First-principles data

SiH2Br2 (C2/c) was studied in r2SCAN+D3(BJ), where its V/N equals 22.2 A^3/atom.

Within DFT-HSE06, La3Au2 (I4/mmm) (remark: doubtful: it relaxed to a cell whose proportions differ from the given one's by over 8%) is found to have a V/N of 29.7 A^3/atom.

InGaB4 (Immm) was studied in DFT-r2SCAN, where its V/N equals 10.6 A^3/atom.

niobium diphosphide (NbP2) (C2/m) was studied in PET-MAD-S 1.6+D3(BJ) (machine-learned potential), where its V/N equals 15.8 A^3/atom.

Within r2SCAN+D3(BJ), ε-tellurium tetraiodide (+0.75% uniaxial strain along [001]) is found to have a V/N of 42.9 A^3/atom.

Within HSE06+D3(BJ), ZrTeSe4 (C2/m) is found to have a V/N of 24.8 A^3/atom.

Pb6SnS3Se4 (Cm) was studied in MACE-MPA-0 (machine-learned potential), where its V/N equals 28.7 A^3/atom.

Measurements on Al2O3 (R-3c) find a volume of 8.49 Å³/atom (diffraction). CaIrO3-type Al2O3 (Cmcm) was studied in DFT-r2SCAN, where its V/N equals 8.1 A^3/atom.

C6H8FNS2 (P41) was studied in r2SCAN+D3(BJ)-ATM, where its V/N equals 9.9 A^3/atom.

Zn3SeTe2 (C222) (+1.5% biaxial strain in the (001) plane) was studied in Stillinger-Weber (force field) (remark: doubtful: it relaxed to a cell whose proportions differ from the given one's by over 8%), where its V/N equals 25.2 A^3/atom.

Within PET-OMAD-S+D3(BJ) (machine-learned potential), Na2AuCuSe2 (C2/m) is found to have a V/N of 22.6 A^3/atom.

Measurements on unstrained InN (P63mc) find a volume of 15.39 Å³/atom (diffraction). indium nitride (InN) (P42/mnm) (-0.5% biaxial strain in the (001) plane) was studied in PET-OMat-S (machine-learned potential), where its V/N equals 16.7 A^3/atom.

Ru6AlSi (P4/mmm) was studied in r2SCAN-L, where its V/N equals 13.7 A^3/atom.

BeHg2SSe2 (Cmc21) was studied in DFT-PBEsol, where its V/N equals 22.9 A^3/atom.

Experiment gives C10H9BrClNO2 (P21) a volume of 10.69 Å³/atom (110 K, diffraction). C10H9BrClNO2 (P21) was studied in r2SCAN+rVV10+SOC, where its V/N equals 10.3 A^3/atom.

Rh5Cu2 (Immm) (+2.4% uniaxial strain along [001]) was studied in PET-OMAD-S (machine-learned potential), where its V/N equals 13.1 A^3/atom.

Measurements on PuCo2 (Fd-3m) find a volume of 14.55 Å³/atom (diffraction). Within mBEEF, PuCo2 (Fd-3m) (remark: doubtful) is found to have a V/N of 14.6 A^3/atom.

Within PET-OMat-S (machine-learned potential), CeBiTe (P4/nmm) is found to have a V/N of 31.7 A^3/atom.

Ti3VB4 (Cm) was studied in SevenNet-l3i5 (machine-learned potential), where its V/N equals 10.1 A^3/atom.

HfTiC (R3m) was studied in DFT-r2SCAN, where its V/N equals 15.0 A^3/atom.

As measured, RbNdS2 (R-3m) has a volume of 29.06 Å³/atom (293 K, diffraction). RbNdS2 (R-3m) was studied in CHGNet 0.3.0 (machine-learned potential), where its V/N equals 30.0 A^3/atom.

Experimentally, LaSb (Fm-3m) has a volume of 34.17 Å³/atom (diffraction). lanthanum antimonide (LaSb) (P4/mmm) was studied in DFT-HSE06 (remark: doubtful: it relaxed to a cell whose proportions differ from the given one's by over 8%), where its V/N equals 30.1 A^3/atom.

Within DFT-r2SCAN, VNi7Ge2 (I4/mmm) (at 2 GPa) is found to have a V/N of 12.1 A^3/atom.

ordered Hf0.75Ti0.25S2 (R-3m) was studied in r2SCAN+D3(BJ), where its V/N equals 22.0 A^3/atom.